DFT results

Zn4OSe3 (space group R3m) | PBEsol | mean atomic volume: 19.6 Å3/atom
Si7C (space group C2/m) | r2SCAN | mean atomic volume: 17.3 Å3/atom
orthorhombic zirconium germanate (ZrGeO4) (space group Cmmm, #65), lattice fixed to that of TiGeO4 | PBE (remark: without LO-TO splitting) | top zone-centre optical mode: 891 1/cm; vs experiment: unstrained ZrGeO4 (I41/a): highest zone-centre phonon 802 cm⁻¹ (powder, Raman spectroscopy)
β-Si3N4 (space group P63/m), at 5 GPa | PBEsol | total (electronic + ionic) dielectric constant: 8.2; vs experiment: Si3N4 (β, P63/m) at ambient pressure: static permittivity 7.9 (ceramic, 298 K)
monoclinic sodium plumbite (Na2PbO2) (space group C2/c, #15) | vdW-DF2 | formation enthalpy: -1.45 eV per atom
rhombohedral PtCoOSe (space group R3m, #160), [1-100] axis strained uniaxially by +2.25% | PBE | mean transverse strain ε_trans: -0.638 %
cubic PbTaO3 (space group Pm-3m, #221) | LDA | compression modulus: 221 GPa
rhombohedral Ba2LaTaO6 (space group R-3, #148), [0001] axis strained uniaxially by -0.75% | HSE06@PBE | calculated band gap Eg: 5.31 eV